formula & symmetry & system & theory & result & measured \\
\hline
orthorhombic Ba$_2$ScTaO$_6$ & Pmm2, No. 25 & (010) in-plane biaxial strain of -3% & PBE & hole effective mass (harmonic mean over directions) 1.580 m₀ & - \\
Ta2NbSi6 & C222 & at 5 GPa & PBE & longest Ta bond length in the first coordination shell 2.812 Å; volumetric change -2.584 % & - \\
lithium niobate-type zinc metagermanate & - & - & SevenNet-0 (machine-learned potential) & volume 10.0 Å3/atom & - \\
monoclinic Li$_2$MnOF$_3$ & C2/m, No. 12 & - & PBE+U & theoretical band gap on the k-point mesh, which may exceed the true gap (0 if below 0.1 eV) 1.67 eV & - \\
hexagonal rubidium carbonate (Rb$_2$CO$_3$) & P6$_3$/mcm, No. 193 & - & r2SCAN & volume 17.2 Å3/atom & Rb2CO3 (P21/c): volume 17.97 Å³/atom (diffraction) \\
LaAlGe & P-6m2 & - & PBEsol & average Fermi velocity 3.654 10⁵ m/s & - \\
Cu & Fm-3m & - & optB86b-vdW & DOS within ~0.2 eV of E$_F$ 0.297 states/eV per atom; average Fermi velocity 11.06 10⁵ m/s; Hill shear modulus 53.59 GPa; isotropic Young's modulus in the Voigt–Reuss–Hill (VRH) scheme 143.7 GPa; C11 187.5 GPa; C12 132.2 GPa & shear modulus 44 GPa (approximate), Young's modulus 129.8 GPa (isotropic), C11 168.4 GPa (single crystal, 300 K, adiabatic), C12 123 GPa (fcc, single crystal, 298 K) \\
orthorhombic ReMo$_3$S$_8$ & Imm2, No. 44 & - & r²SCAN+rVV10 & DOS within ~0.4 eV of E$_F$ 0.229 states/eV per atom & - \\
cubic Li$_2$AgSn & F$\bar{4}$3m, No. 216 & P = 10 GPa & PBEsol & volume 15.0 Å3/atom & Li2AgSn (F-43m) at ambient pressure: volume 17.58 Å³/atom (diffraction) \\
In2Ga3AlP6 & P3m1 & - & PBEsol & lowest zone-center optical phonon frequency (negative if imaginary) 40.50 cm-1 & - \\
Hf2TiN3 & C2/m & -3% uniaxial strain along [001], other dimensions held & WC & DOS within ~0.4 eV of E$_F$ 0.328 states/eV per atom; energy difference ΔE with respect to the unstrained lattice 16.04 meV/atom; uniaxial stress (+ tensile, − compressive) -16.41 GPa & - \\
cubic BaLaFe$_2$O$_6$ & Fm$\bar{3}$m, No. 225 & AFM stacking of FM (111) layers & RPBE & total magnetic moment per atom 0.00 μB per atom & - \\